Simulation summary

Zr4As3Te2 in P-3m1 was studied in PBEsol, where its energy of formation equals -1.10 eV/atom.

Within HSE06, K2Mg(SeO3)2 in R-3m, No. 166 is found to have a calculated least direct gap of 6.10 eV.

GaInAs2 on +0%-strained Ga4As3Sb (cation first) was studied in PBE (remark: positive if it keeps its carrier in the second material), where its valence band offset equals 0.109 eV and its conduction band offset equals -0.157 eV.

Within r²SCAN, Si: silicon with 1 Li and 1 H added, and 1 Si removed, in charge state −2, structure 10f890 is found to have an energy from the start of -0.92 eV.

A (101) slab of Cs2PdBr4F2 in I4/mmm, No. 139 was studied in r2SCAN+rVV10, where its ionization energy equals 6.17 eV.

Li2SO4 in I-42d was studied in LDA, where its net moment equals 0.00 μB/atom.

Within r2SCAN, Cu2O, doped with 10^15 cm⁻³ N, grown at 600 °C with anion share 0 is found to have a log10 of the holes per cm³ of 19.14, a log10 of the compensating charge per cm³ of 13.69 and a supersaturation of -0.0526 eV.

Experiment gives ZnRh2O4 (Fd-3m) a volume of 11.12 Å³/atom (diffraction). Within r²SCAN, ZnRh2O4 in Fd-3m, No. 227 is found to have a volume of 11.1 Å³/atom.

Experimentally, YPt (Pnma) has a formation enthalpy of -208 kJ/mol (powder, direct synthesis calorimetry at 1473 K). Within r2SCAN+rVV10, YPt in Pm-3m, No. 221 is found to have an energy of formation of -1.25 eV/atom.

CsAu4InS4 in P42/nmc, No. 137 was studied in r2SCAN+rVV10, where its volume equals 28.9 Å³/atom.

BaAuBi in P4/nmm, No. 129 was studied in r2SCAN+rVV10, where its net moment equals 0.00 μB/atom.

Within PET-MAD, by classical dynamics, KLaF4 in I41/amd, No. 141 (element: F, temperature: 800, vacancies: 0) (remark: an upper limit) is found to have a log10 of F's tracer diffusion coefficient (or its upper limit) at 800 K in the perfect crystal, in dynamics under a universal potential of -7.23 cm²/s and a log10 of F's ionic conductivity (or its upper limit) at 800 K in the perfect crystal, in dynamics under a universal potential of -2.06 S/cm.

Within r²SCAN, La2RuPt in Pm-3m, No. 221 is found to have a net moment of 0.00 μB/atom.

Within r²SCAN, Ti2CuN in P63/mmc is found to have an energy of formation of -0.99 eV/atom.

KSbF6 in R-3, No. 148 was studied in HSE06, where its calculated band gap equals 7.67 eV.

Within PBE, TiC on 1.8 nm HfO2 and 0.7 nm SiO2, cap plane with 1 Si, oxygen plane with 2 N, contact plane with 4 Hf is found to have a threshold voltage of -0.366 V, an effective work function of 3.84 eV and a work of separation of 7.82 J/m².

CsFeO2 in Fd-3m, No. 227 was studied in r2SCAN+U, where its density equals 4.71 g/cm³ and its energy above competing phases equals 23 meV/atom.

Within r²SCAN, MgZnO2 in C2/m is found to have a net moment of 0.00 μB/atom.

Within PBEsol, Br/3C-SiC(111) (Si face, ε = −2%) is found to have a grafting energy of 0.329 eV per site.

Within HSE (33% exact exchange) with charged-cell correction, lithium-doped SnS with a dopant concentration of 10^18.75 cm⁻³, grown at 400 °C and anion share 0.8 is found to have an acceptor level of 0.00139 eV.

A (100) slab of Mn3SnC in Pm-3m, No. 221 was studied in r²SCAN (remark: on the Mn2C side of (100), nearest to Mn), where its barrier to splitting gaseous H2 in r2SCAN equals 0.41 eV, its transition-state energy for splitting H2 in r2SCAN equals 0.41 eV and its energy of H2's fragments side by side in r2SCAN equals -0.37 eV.

CaLuPt2 in Fm-3m, No. 225 was studied in r²SCAN, where its density equals 12.55 g/cm³, its energy above competing phases equals 43 meV/atom, its cohesive energy equals 5.58 eV/atom and its states at Fermi level equals 0.40 per eV per atom.

SmSF in P4/nmm was studied in r²SCAN (remark: 4f moments left out), where its net moment equals 0.00 μB/atom.

Within PBE, the (100) surface of LaRu4B4 in P42/n is found to have a surface energy of 2.16 J/m2.